DFT results

Tl6BiSbO6 (Cm, no. 8) / HSE06@PBE / calculated band gap: 2.08 eV
GaAl2PAs2 (P3m1), -1.5% uniaxial strain along [0001] / r²SCAN / electron effective mass: 0.34 m_0
CoCuIn2 (P-6m2, no. 187) / GGA-PBEsol / calculated band gap: 0.00 eV
Pt (platinum) / GGA-PBE / elastic tensor component C44: 63.34 GPa; vs expt.: C44 = 76.5 GPa (single crystal, 300 K)
LiMgPt4 (P-6, no. 174), +1.2% (0001) biaxial strain / GGA-PBEsol / cell parameter a: 4.797 angstrom / c: 4.487 angstrom / crystal density: 15.07 g/cc / average nearest-neighbor distance ⟨dNN⟩: 2.747 angstrom / smallest first-neighbour distance of magnesium: 2.764 angstrom / maximum distance from Mg to its first-shell neighbors: 2.770 angstrom
NbTiCSi (P4/mmm, no. 123) / WC / DOS near EF (about ±0.2 eV): 0.450 states/eV per atom / ⟨vF⟩: 4.821 10⁵ m/s
Ti2CdP2 (P4mm, no. 99), under 10 GPa / GGA-PBEsol / cell parameter a: 3.947 angstrom / c: 5.837 angstrom / crystal density: 4.932 g/cc / average nearest-neighbor distance ⟨dNN⟩: 2.396 angstrom
wurtzite ZnS (P63mc), +1.5% biaxial strain in the (10-10) plane / SCAN / volume per atom: 19.7 Å^3/atom; vs expt.: unstrained ZnS (P63mc): volume = 19.81 Å³/atom (diffraction)
BaSrHf2O6 (P4/mmm, no. 123), uniaxial strain ε = +1% along [001] / SCAN / calculated band gap: 4.15 eV
Zr2TaC (P6_3/mmc, no. 194) / PET-OMat-S (machine-learned potential) / elastic tensor component C44: 37.71 GPa / Poisson's ratio from the Hill-averaged bulk and shear moduli: 0.337 / polycrystalline longitudinal sound velocity: 4.938 km/s / aggregate shear-wave velocity VS: 2.451 km/s / θD from the mean sound velocity: 317.1 K
TaMoS2Te2 (P3m1, no. 156) / rev-vdW-DF2 / formation energy from the elements: -0.65 eV atom⁻¹
Nb2Cd3P4 (P-43m, no. 215) / GGA-PBEsol / formation energy from the elements: -0.01 eV atom⁻¹